Simulation summary

r2SCAN+rVV10 gives orthorhombic TlI<sub>5</sub> [Immm] an enthalpy of formation of -0.18 eV per atom. r2SCAN+rVV10 predicts that rhombohedral PbTa<sub>2</sub>Te<sub>4</sub> [R-3m] has an enthalpy of formation of -0.35 eV per atom. r2SCAN meta-GGA gives LaMg2Sb2 [P-3m1] a phonon contribution to the resistivity at T = 300 K along the best-conducting axis of 43.84 μΩ-cm, a maximum-to-minimum directional resistivity ratio of 12.59, a phonon-limited resistivity at 77 K from the Ziman formula (r2SCAN) of 13.56 μΩ-cm, a phonon-limited (1/ρ)(dρ/dT) at T = 300 K from r2SCAN of 0.34 % per K, an electron transport lifetime τ<sub>tr</sub> at 300 K (Drude model, r2SCAN) of 7.5 fs and an intraband plasma energy at the r2SCAN level of 3.21 eV. r2SCAN, for the best-conducting or the mean polarisation gives rhombohedral Sc<sub>2</sub>In<sub>6</sub>SnC [R-3m] an energy of the first plasmon for the polarisation of highest conductivity or averaged over polarisations of 12.12 eV. r2SCAN+rVV10 gives orthorhombic K<sub>5</sub>SbS<sub>4</sub>Cl<sub>2</sub> [Amm2] a magnetic moment per atom of 0.00 μ_B/atom. GGA-PBEsol gives La4Pt3 [I-43d] a lowest Drude plasma frequency in any crystal direction of 2.00 eV, a free-carrier plasma frequency along the direction where it is highest of 2.00 eV, a root-mean-square band velocity at E<sub>F</sub> of 1.92 10⁵ m/s, a resistivity × mean free path (ρλ) of 26.4 10⁻¹⁶ Ω m², a ρ<sub>0λ</sub> along the optimal transport axis of 26.4 10⁻¹⁶ Ω m² and a highest ρλ among the transport axes of 26.4 10⁻¹⁶ Ω m². PBEsol, harmonic predicts that tetragonal BaIn<sub>4</sub> [I4/mmm] (element: Ba) has a PBEsol frequency of the lowest zone-center optical mode (imaginary given as negative) of 16 cm⁻¹, a GGA-PBEsol frequency of the top Gamma-point phonon excluding the LO shift of 169 cm⁻¹, a min ω<sub>ph</sub>(q) over cell-doubling q (PBEsol, < 0 if imaginary) of 24 cm⁻¹, a PBEsol minimum phonon frequency ω<sub>min</sub> (negative if imaginary, otherwise set to 0) of 0 cm⁻¹, a PBEsol highest phonon frequency ω<sub>max</sub> of 177 cm⁻¹ and an average phonon frequency (PBEsol) of 88 cm⁻¹. GGA-PBEsol predicts that Ti2AuC [P63/mmc] has a ξ<sub>clean</sub> of 133 nm, a product λ⟨ω²⟩ of EPC constant and mean square phonon frequency of 468 meV², a superconducting gap anisotropy on the Fermi surface of 43 %, a defect-free London length λ<sub>L</sub> of 71 nm and an ω<sub>ln</sub> of 15.1 meV. r2SCAN meta-GGA predicts that orthorhombic Zr<sub>3</sub>AlN [Cmcm] has a volume per atom of 17.5 Å^3/atom. r2SCAN+rVV10 predicts that TmAg2AsS4 [P1] has a crystal density of 5.92 g cm⁻³ and an energy relative to the most stable decomposition products of 22 meV/atom. HSE06 hybrid DFT predicts that monoclinic LaBiS<sub>3</sub> [P2<sub>1</sub>/m] has a calculated band gap E<sub>g</sub> of 2.23 eV. r2SCAN meta-GGA gives Sr2CaC3S [P21] (no spin) a volume per atom of 19.7 Å^3/atom. GGA-PBEsol gives Nb₂ScTbO₈ [P2] (remark: 4f moments left out) a magnetic moment per atom of 0.00 μ_B/atom. vdW-DF-cx gives rhombohedral BiClF<sub>2</sub> [R3m] an exfoliation energy (E<sub>exf</sub>) of 34.7 meV Å⁻². As measured, CsPbF3 (Pm-3m) has a volume of 21.77 Å³/atom (diffraction). r2SCAN+rVV10 gives orthorhombic CsPbF<sub>3</sub> [Amm2] a volume per atom of 21.6 Å^3/atom. In the lab, HgIn2Te4 (I-4) shows a band gap of 0.86 eV (defect chalcopyrite (uncertain), 298 K). HSE06 hybrid DFT predicts that defect chalcopyrite HgIn<sub>2</sub>Te<sub>4</sub> [I-4] has a calculated smallest valence-to-conduction band separation at the same k-point of 1.29 eV.